First-principles data

Compound, Symmetry, Case, experiment, Method, Remark, Result
AlIn₂AsSb₂, #44, -, -, r²SCAN, -, heat of formation -0.30 eV/atom
wurtzite ZnTe, P63mc, "(11-20) surface, 4.4 Å film", "ZnTe (cubic): ionisation energy = 5.76 eV (298 K, photoelectric threshold)", HSE06, -, ionization potential 6.17 eV
ordered RbBr₀.₅I₀.₅, #123, -, -, PBE+D4, -, theoretical direct band gap 4.059 eV
HfZrSe2Te2, P3m1, "La substituting for Hf, 1 in 4", -, PBEsol, "doubtful: the average over energy may be far from the value at the Fermi level itself, and can even change the other way", DOS near E_F (about ±0.4 eV) 0.254 states/eV per atom
IrNa₄O₄(001) surface, #87, 7.1-Å-thick slab, -, r²SCAN, -, ionization potential 3.99 eV
ordered Zr₀.₅Ti₀.₅N(10-10) surface, #166, 5.3-Å-thick slab, -, PBE, -, work function 3.31 eV
ZnMg₅O₆, #10, "Cu_Zn, 1 in every 4 substituted", -, revPBE+D3(BJ), doubtful: it includes the strain energy of another functional's geometry, substitutional energy 1.85 eV
ZnPbTe₂, #186, "isolated sheet, 2 layers thick", -, HSE06, -, theoretical direct band gap 1.650 eV
TaScO₄(010) surface, #15, 10.8-Å-thick slab, -, PBE, -, surface energy σ 0.86 J/m^2
vacancy-ordered double perovskite ZrCs₂I₆, -, -, -, PBE, doubtful: it includes the strain energy of another functional's geometry, heat of formation -1.47 eV/atom
VPBr, P63mc, -, -, PBE+D3(BJ), -, DOS near E_F (about ±0.2 eV) 0.845 states/eV per atom; spin polarization near E_F -26.44 %; largest local spin magnetic moment μ_spin 0.311 Bohr magnetons
xenotime-type ScPO₄, -, -, volume = 10.50 Å³/atom (diffraction), PBEsol, -, atomic volume 10.5 Å3/atom
AlGa₂ScO₆, #146, "V_Al×, calculated in a cell of 40 atoms", -, PBE, -, mean outward relaxation of the nearest neighbours around the defect 0.230 Å; maximum change in position of a host atom 0.268 Å
NbZr₃C₄, #166, "Hf_Zr (site 2 of 2), 1 in every 12 substituted", -, PBEsol, -, DOS near E_F (about ±0.4 eV) 0.248 states/eV per atom
zinc-blende ZnS(110) surface, #216, 9.6-Å-thick slab, "electron affinity = 3.8 eV ((110) face, photoemission ionisation energy minus band gap)", MS2, -, conduction band minimum below the vacuum level 3.59 eV
SnIn₇Au₄, #215, "Pb_In (site 1 of 3), 1 in every 14 substituted", -, PW91, -, DOS near E_F (about ±0.4 eV) 0.384 states/eV per atom